DFT results

Calculations on Ge2As2Te5 [P-3m1] (at 3 GPa) with rev-vdW-DF2 yield a lattice constant a of 4.091 Å, a lattice constant c of 16.19 Å, a density of 6.600 g/cm³, a mean distance to the nearest neighbour of 2.879 Å, a shortest distance from As to its first shell of neighbours of 2.834 Å and a longest distance from As to its first shell of neighbours of 2.983 Å. Measurements on Ge2As2Te5 (trigonal, P-3m1) at ambient pressure find a = 4.084, c = 17.01 Å and a density of 6.3 g/cm³ (X-ray density).

Calculations on monoclinic CoCuTe4 [P21/c] with DFT-PBEsol yield a lattice constant a of 6.420 Å, a lattice constant b of 6.335 Å, a lattice constant c of 6.330 Å, a density of 8.169 g/cm³, a mean distance to the nearest neighbour of 2.558 Å and a β of the conventional cell of 91.74 °.

With DFT-PBEsol, we obtain for tetragonal NaZnAs [P4/nmm] a lattice constant a of 4.124 Å, a lattice constant c of 7.042 Å, a density of 4.529 g/cm³, a mean distance to the nearest neighbour of 2.725 Å, a shortest distance from As to its first shell of neighbours of 2.570 Å and a longest distance from As to its first shell of neighbours of 2.570 Å. As measured, it has a = 4.176, c = 7.088 Å (C38).

Calculations on tetragonal Er4FeGe [P4/mcc] with DFT-PBE yield a lattice constant a of 6.966 Å and a lattice constant c of 5.954 Å.

Calculations on monoclinic Li2GaAlO4 [Pc] (ε_biax = +1% in the (001) plane) with DFT-PBEsol yield a lattice constant a of 5.004 Å, a lattice constant b of 6.394 Å, a lattice constant c of 5.296 Å, a density of 3.421 g/cm³, a mean distance to the nearest neighbour of 1.847 Å and a shortest distance from O to its first shell of neighbours of 1.775 Å.

Calculations on Si2N2O [Cmc21] (+2% biaxial strain in the (100) plane) with DFT-PBEsol yield a lattice constant a of 8.848 Å, a lattice constant b of 5.631 Å, a lattice constant c of 4.965 Å, a density of 2.690 g/cm³, a mean distance to the nearest neighbour of 1.676 Å and a shortest distance from Si to its first shell of neighbours of 1.631 Å. Experiment gives Si2N2O (Cmc21) a = 8.891, b = 5.478, c = 4.83 Å (diffraction, on the paper's own axes). Experiment gives unstrained Si2N2O (orthorhombic, Cmc21) a density of 2.81 g/cm³ (theoretical (full) density).

Calculations on NbS2Cl2 [C2/m] (-2.4% uniaxial strain along [001]) with PBE+D3(BJ) yield a lattice constant a of 6.203 Å, a lattice constant b of 11.10 Å, a lattice constant c of 6.440 Å, a density of 3.629 g/cm³, a mean distance to the nearest neighbour of 2.323 Å and a shortest distance from Nb to its first shell of neighbours of 2.483 Å. Experiment gives NbS2Cl2 (C2/m) a = 6.278, b = 11.091, c = 6.693 Å (crystal structure determination, on the paper's own axes). Experiment gives unstrained NbS2Cl2 (monoclinic, C2/m) a density of 3.45 g/cm³ (X-ray density).

With DFT-PBEsol, we obtain for rhombohedral HgZnSe2 [R3m] (ε_biax = +2% in the (0001) plane) a lattice constant a of 4.232 Å, a lattice constant c of 20.22 Å, a density of 6.735 g/cm³, a mean distance to the nearest neighbour of 2.510 Å, a shortest distance from Zn to its first shell of neighbours of 2.434 Å and a longest distance from Zn to its first shell of neighbours of 2.532 Å.

With DFT-PBEsol, we obtain for orthorhombic PdNiSi2 [Pmn21] (ε_biax = -1.2% in the (010) plane) a lattice constant a of 3.357 Å, a lattice constant b of 5.424 Å, a lattice constant c of 5.751 Å, a density of 7.017 g/cm³, a mean distance to the nearest neighbour of 2.324 Å and a shortest distance from Ni to its first shell of neighbours of 2.317 Å.

Calculations on a sheet of PbHfNP with DFT-PBE yield a lattice constant a of 3.535 Å, a mean distance to the nearest neighbour of 2.406 Å, a height between the outermost atoms of 4.274 Å, a shortest distance from P to its first shell of neighbours of 2.703 Å and a longest distance from P to its first shell of neighbours of 2.838 Å.

With DFT-PBE, we obtain for hexagonal Ni8SiGe3 [P-6m2] a lattice constant a of 4.001 Å, a lattice constant c of 10.15 Å, a density of 8.442 g/cm³, a mean distance to the nearest neighbour of 2.377 Å, a shortest distance from Ni to its first shell of neighbours of 2.310 Å and a longest distance from Ni to its first shell of neighbours of 2.680 Å.

Calculations on Li2Ni2MnO6 [C2] with PBE+U yield a lattice constant a of 12.79 Å, a lattice constant b of 2.921 Å, a lattice constant c of 5.889 Å and a β of the conventional cell of 105.8 °.